First-principles data

With PBEsol, we obtain for Si: silicon with 2 P added and 3 Si removed, structure 936be2 an energy relative to the starting structure of 1.14 eV.
With r2SCAN+rVV10, we obtain for sodium thallium yttrium chloride (NaTl2YCl6) (space group I4/m, No. 87) a net magnetic moment μ of 0.00 μ_B/atom.
Calculations on GaN: GaN with 1 Mg, 2 O and 1 H added, and 1 N removed, in charge state −2, structure 88f329 with PBEsol yield an energy relative to the starting structure of -1.90 eV.
Calculations on Eu2NBr (space group R-3m) with r²SCAN yield a volume of 22.5 Å^3/atom.
With r2SCAN, we obtain for a crystal of AlN grown at anion share 1 and a temperature of 750 °C, with magnesium doping of 10^15.6 per cm³ an electron chemical potential at 300 K of 0.295 eV, an acceptor binding energy of 0.309 eV and a solute supersaturation Δμ of -0.495 eV.
With r2SCAN, we obtain for a crystal of AlSb grown at anion share 0.4 and a temperature of 525 °C, with tin doping of 10^18.7 per cm³ a log₁₀ of the free-hole density nh in cm⁻³ of 17.58 and a solute supersaturation Δμ of 0.0875 eV.
Calculations on the (110) facet of barium nickel germanide (BaNiGe2) (space group Cmcm, No. 63) (non-spin-polarized) with r²SCAN yield an E_vac − EF of 2.33 eV.
Calculations on rhodium boride (RhB) (space group P-6m2, No. 187) with r²SCAN yield an enthalpy of formation of -0.28 eV per atom.
Calculations on Cs2Cu6Au9 (space group P4/mmm) with PBE yield a net magnetic moment μ of 0.00 μ_B/atom.
Calculations on the (100) ullmannite-type PdSbS surface with r2SCAN+rVV10 yield an E_vac − EF of 4.97 eV.
Calculations on intermetallic Y4Ni2ZnSn (space group I4/mcm, No. 140) with r²SCAN yield a net magnetic moment μ of 0.00 μ_B/atom.
Experiment gives YAuGe (P63mc) a band gap of 0 eV (a metal, no gap). With PBE, we obtain for YAuGe (space group P63mc) a computed band gap of 0.00 eV.
With r²SCAN, we obtain for the (001) facet of titanium copper hydride (TiCuH) (space group P4/nmm, No. 129) a surface energy σ of 2.10 J/m2.
Calculations on Zn2P2SeS5 (space group P-1) with HSE06+D3 yield a volume of 19.4 Å^3/atom.
Calculations on GeO2, doped with 10^15.1 cm⁻³ Al, grown at 1000 °C with anion share 1 and 10^0 bar of hydrogen, annealed at 1000 °C with HSE (33% exact exchange) defect energies in mass-action equations (remark: hydrogen from H2 or its compound with the anion, whichever gives it the lower chemical potential) yield an electron chemical potential at 300 K of 0.513 eV and a solute supersaturation Δμ of -1.67 eV.
With HSE06, we obtain for Pt2O3F2 (space group C2/c, No. 15) a computed smallest direct gap of 1.31 eV.